Computed values

| Crystal | Symmetry | System | Functional | Calculated band gap [eV] | experiment |
|---|---|---|---|---|---|
| orthorhombic YScInN₃ | Imm2 | under biaxial strain of -2.4% in the (001) plane | GGA-PBEsol | 0.91 | - |
| SnSc₂Se₄ | - | 2D form | r²SCAN+rVV10 | 0.64 | - |
| NbW3S7Se | P3m1 | +1.6% uniaxial strain along [11-20] | r²SCAN+D3(BJ) | 0.00 | - |
| rhombohedral ordered HgSe₀.₅Te₀.₅ | R3m | uniaxial strain ε = -1% along [0001] | LAK | 0.00 | - |
| rhombohedral IrCu₆Al | R3̄m | under biaxial strain of -1% in the (0001) plane | GGA-PBE | 0.00 | - |
| rhombohedral ordered As₂S₁.₅Te₁.₅ | R3m | - | PBE+D3(BJ) | 0.28 | - |
| Li2TaNbO6 | C2/m | -2.4% uniaxial strain along [100] | GGA-PBEsol | 3.68 | - |
| CuAu-ordered GaP₀.₅As₀.₅ | P4̄m2 | uniaxial strain ε = +0.5% along [001] | GW (G0W0@PBE) | 1.64 | unstrained GaP0.5As0.5 (alloy, F-43m): band gap 2.0 eV (300 K) |
| ordered MoSe₀.₅S₁.₅ | - | 2D form, in-plane εxx = εyy = -1.6% | DFT-LDA | 1.73 | - |
| hexagonal La₂O₃ | - | +1.5% [11̄00] uniaxial strain, lateral dimensions fixed | HSE06@PBE | 5.63 | unstrained La2O3 (P-3m1): band gap 6.0 eV (indirect, approximate) |
| brucite-type H₂CoO₂ | - | under biaxial strain of -1% in the (0001) plane | r2SCAN meta-GGA | 0.00 | - |
| WMoSe4 | - | sheet, +0.8% uniaxial strain along a shortest lattice vector | GFN1-xTB (tight binding) | 1.60 | - |